First-principles data

Crystal & Symmetry & System & experiment & Method & Remark & Result \\
\hline
orthorhombic C2 N2 Nb1 V3 & Pmm2, no. 25 & in the unit cell of NbW3C2N2 & - & DFT-PBE & - & density of states within about 0.2 eV of the Fermi level 0.827 states/eV per atom \\
chalcopyrite MgSiN2 & - & -3.6% (001) biaxial strain, out-of-plane dimension fixed & - & DFT (r2SCAN) & - & energy relative to the unstrained cell 40.45 meV/atom; mean in-plane stress, positive in tension -18.09 GPa \\
trigonal Au1 Bi1 Br1 Sb1 & P3m1, no. 156 & at 2 GPa & - & r2SCAN+rVV10 & - & density of states within about 0.4 eV of the Fermi level 0.463 states/eV per atom \\
rhombohedral Mn2 O6 Sn1 Zr1 & R3, no. 146 & - & - & LDA+U & - & largest spin moment on one atom 4.527 μB \\
rhombohedral Pb1 Sn1 Te2 & R-3m, no. 166 & - & - & DFT (LDA) & - & shear modulus (Hill average) 33.03 GPa; Young's modulus (Hill average) 80.91 GPa; elastic constant C11 91.13 GPa; elastic constant C12 19.37 GPa; elastic constant C13 36.34 GPa \\
Li7TaO6 & R3 & +1.5% uniaxial strain along [1-100] & - & DFT-PBEsol & doubtful & electron effective mass 2.53 electron masses \\
tetragonal O6 Sr2 Ta1 V1 & P4/mmm, no. 123 & - & - & DFT-PBEsol & doubtful: it includes the strain energy of another functional's geometry & formation energy -2.96 eV per atom \\
trigonal Al1 As3 Ga1 In1 & P3m1, no. 156 & - & - & DFT-PBEsol & - & bulk modulus 65 GPa \\
trigonal Al2 B1 P4 Sc1 & P3m1, no. 156 & - & - & DFT-PBE & - & hole mass (harmonic mean over directions) 0.503 m_e \\
gray As & R-3m, no. 166 & - & - & DFT (LDA) & - & energy relative to the Pm-3m structure -75.01 meV/atom \\
monoclinic Hf1 Si4 Ti2 W1 & Pm, no. 6 & - & - & DFT (LDA) & - & volume 14.6 Å³ per atom \\
trigonal S8 Se2 Sn4 Zr1 & P3m1, no. 156 & +1.5% (0001) biaxial strain, out-of-plane dimension fixed & - & r2SCAN+rVV10 & - & electron effective mass 0.61 electron masses \\
Ni1 O1 & - & two-dimensional crystal, both in-plane lattice constants changed by -1.5% & - & DFT-PBE & - & magnetic moment 0.50 μB per atom \\
Cl1 Ga2 I1 Te2 & - & two-dimensional crystal, both in-plane lattice constants changed by +0.75% & - & PET-MAD-S 1.6 (machine-learned potential) & - & energy relative to the unstrained cell 0.647 meV/atom; mean in-plane stress, positive in tension 0.333 N/m \\
B2 MnPd & Pm-3m, no. 221 & - & MnPd (P4/mmm): ordered moment 4.4 μB (for Mn, neutron diffraction) & LDA (VWN) & - & largest spin moment on one atom 3.684 μB \\
tetragonal As1 H1 Li4 & I41/a, no. 88 & under uniaxial strain of -1.5% in the [001] direction & - & r2SCAN+D3(BJ)-ATM & - & volume 14.6 Å³ per atom \\
orthorhombic Cu1 Mn1 P1 & Pnma, no. 62 & - & - & DFT (LDA) & - & magnetic moment 0.37 μB per atom \\
SnSi3C4 & P-43m & - & - & mBJ+SOC & - & electron effective mass 0.47 electron masses \\
hexagonal Se1 Te1 V1 & P-6m2, no. 187 & P-6m2 site ordering, fraction of unlike pairs = 30% & - & DFT (LDA) & - & volume 21.3 Å³ per atom \\
VCo2Si & Fm-3m & - & - & DFT (LDA) & - & density of states within about 0.2 eV of the Fermi level 0.987 states/eV per atom; mean Fermi velocity 1.883 10⁵ m/s; spin polarisation near the Fermi level 32.42 %; largest spin moment on one atom 1.012 μB \\
3R-CuAlO2 & - & - & highest zone-centre phonon 767.2 cm⁻¹ (rhombohedral delafossite, Raman spectroscopy) & PET-OMat-S (machine-learned potential) & without LO-TO splitting & highest zone-center phonon 729 cm⁻¹ \\
hexagonal Ge2 Ni6 P1 & P-62m, no. 189 & at 2 GPa & - & DFT-PBEsol & - & volume 11.2 Å³ per atom \\
orthorhombic Br6 Cs2 Li1 Sb1 & Amm2, no. 38 & [001]–[100] shear strain: +2.25% & - & hybrid DFT (HSE06) & - & calculated smallest direct gap 0.940 eV \\
cubic In3 Lu1 & Pm-3m, no. 221 & - & - & LDA+U & - & density of states within about 0.2 eV of the Fermi level 0.426 states/eV per atom \\
PbCdSe2 & P4mm & - & - & AM05 & - & density of states within about 0.2 eV of the Fermi level 0.167 states/eV per atom; mean Fermi velocity 5.570 10⁵ m/s \\
orthorhombic C1 Mg2 Na2 Te1 & Pmm2, no. 25 & - & - & PET-OMAD-S (machine-learned potential) & - & volume 23.9 Å³ per atom \\
HfZrTi2O8 & Pmmm & -2% biaxial strain in the (001) plane & - & DFT-PBE & - & lattice constant a 3.061 Å; lattice constant b 6.598 Å; lattice constant c 6.821 Å; density 5.947 g/cm³; mean distance to the nearest neighbour 1.993 Å; shortest distance from O to its first shell of neighbours 1.936 Å \\
trigonal In1 N2 Sc1 & P3m1, no. 156 & - & - & GW (G₀W₀@PBE) & - & calculated band gap 1.96 eV \\
tetragonal Hf1 O4 Zr1 & P-4m2, no. 115 & under biaxial strain of -1% in the (001) plane & - & PET-MAD-S 1.6 (machine-learned potential) & - & lowest optical phonon at the zone centre (negative if imaginary) 83.98 cm⁻¹ \\
tetragonal Pb2 Se2 Sn1 Te1 & I4mm, no. 107 & - & - & PET-MAD-S 1.6 (machine-learned potential) & - & lowest optical phonon at the zone centre (negative if imaginary) -71.27 cm⁻¹ \\
monoclinic Al2 Ga1 In1 N4 & Pm, no. 6 & under biaxial strain of -2.4% in the (010) plane & - & DFT-PBEsol & - & calculated smallest direct gap 1.903 eV \\
zinc blende SiGe & - & - & - & Tersoff (force field) & - & shear modulus (Hill average) 56.96 GPa; Young's modulus (Hill average) 140.1 GPa; energy relative to the R3 structure -301.4 meV/atom; Poisson's ratio (Hill average) 0.230; Vickers hardness (empirical estimate) 8.601 GPa; longitudinal speed of sound in a polycrystal 6.424 km/s \\